DFT results

- orthorhombic intermetallic VMo in Cmmm: DFT (r2SCAN) formation energy from the elements -0.10 eV per atom
- triclinic lithium niobium oxide (LiNb2O5) in P1: r²SCANh net magnetic moment μ 0.00 μB/atom
- tetragonal copper arsenide (Cu2As) in P4/nmm: r²SCAN+rVV10 volume per atom 13.8 Å^3/atom [lab value: volume = 14.21 Å³/atom (diffraction)]
- hexagonal chromium gallium carbide (Cr3GaC2) in P63/mmc, (10-10) surface plane: DFT (r2SCAN) E_surf 1.65 J m-2
- monoclinic magnesium vanadium oxide (Mg2VO3) in C2/m, temperature: 300: Boltzmann equation in the hybrid HSE06 phonon ⟨Γ/ω⟩ at 300 K (HSE06, BTE) 0.70 %
- orthorhombic intermetallic Ca2PdZn2 in Immm: DFT (r2SCAN) volume per atom 21.8 Å^3/atom
- monoclinic Ca1 La1 Mg1 O6 Ta1 in Pc: hybrid DFT (HSE06) net magnetic moment μ 0.00 μB/atom
- SrPd6P2 in Pa-3: DFT (r2SCAN) net magnetic moment μ 0.00 μB/atom